Calculated properties

1T-platinum ditelluride, biaxial ε∥ = +2%, (0001) plane | DFT-PBEsol | volume per atom: 24.5 Å³/atom; vs measured: unstrained PtTe2 (P-3m1): volume 24.43 Å³/atom (diffraction)
LaLuBi2 [P4/mmm] | DFT-PBEsol | volume per atom: 32.2 Å³/atom
WCrO6 [P4/nmm, No. 129], pressure: 10 GPa | DFT-PBEsol | volume per atom: 12.4 Å³/atom
Co6Sn5Al [Cmmm, No. 65], biaxial ε∥ = +2.4%, (010) plane | MACE-MPA-0 (machine-learned potential) | volume per atom: 14.9 Å³/atom
Ti3Si3CN5 [P3m1, No. 156] | DFT-r2SCAN | volume per atom: 10.2 Å³/atom
TiW2Al6 [C222, No. 21], pressure: 9 GPa | DFT-PBEsol | volume per atom: 14.7 Å³/atom
Pb3SnZnTe5 [R3m, No. 160] | PET-OMat-S (machine-learned potential) | volume per atom: 33.2 Å³/atom
ZnY2Pd3 [P4/mmm], -1% biaxial strain in the (001) plane | DFT-r2SCAN | volume per atom: 18.8 Å³/atom